[HSE06@PBE] 3C-SiC [F-43m], +3% shear strain between [001] and [110]: calculated band gap = 2.1 eV; vs measured: unstrained SiC (3C, zincblende, F-43m): band gap 2.4 eV (298 K)
[MACE-MPA-0 (machine-learned potential)] TiYAl2O6 [P4/mmm] (remark: without LO-TO splitting): highest zone-center phonon = 854 cm⁻¹
[PBEsol+D3] GaS, sheet: ionization energy = 6.3 eV
[PET-OMat-S (machine-learned potential)] CrTi4NbN6 [P-3m1]: bulk modulus = 254 GPa
[LDA] HfTiSiGeO8 [I-4m2], using the HfZrSiGeO8 cell parameters: mean distance to the nearest neighbour = 1.765 Å, mean distance from the Ti site to its 8 nearest neighbours = 2.150 Å
[PBEsol] DyBi2O4F [P4/mmm]: spin polarisation near the Fermi level = -98.80 %, largest spin moment on one atom = 4.924 μB
[HSEsol] lanthanum gallate [Imma], (010) in-plane biaxial strain of +1.5%: calculated smallest direct gap = 5.161 eV; vs measured: unstrained LaGaO3 (Pnma): band gap 4.4 eV
[PET-OMAD-S (machine-learned potential)] ZrPtS2Se2, 2D sheet, uniaxially strained by +3% along a shortest lattice vector: energy relative to the unstrained cell = 6.719 meV/atom, uniaxial stress, positive in tension = 2.014 N/m